Simulation summary

O3V (space group C2/m, No. 12) by rVV10 -> calculated largest eigenvalue gap in the neighborhood of the Fermi level 1.679 eV, calculated energy gap between occupied and unoccupied states 0.069 eV
ilmenite-type ZnSiO3 (space group R-3), Ni substituting for Si, 1 in 14 by HSE (remark: doubtful) -> calculated largest eigenvalue gap in the neighborhood of the Fermi level 3.594 eV
MnSb2O6 (manganese antimonate) (space group P-31m, No. 162), Bi_{Sb}, Bi doping level: 8.33% by HSE -> calculated largest eigenvalue gap in the neighborhood of the Fermi level 2.305 eV, calculated energy gap between occupied and unoccupied states 2.305 eV, total spin moment per cell 30 Bohr magnetons, largest atomic spin magnetic moment 4.538 Bohr magnetons [observed: MnSb2O6 (P321): band gap = 1.78 eV (nanostructure, photoacoustic spectroscopy)]
Na2O6TeTi (space group R3, No. 146), S_{O} (site 2 of 2), 1-in-18 replacement by HSE -> calculated largest eigenvalue gap in the neighborhood of the Fermi level 3.220 eV, calculated energy gap between occupied and unoccupied states 3.220 eV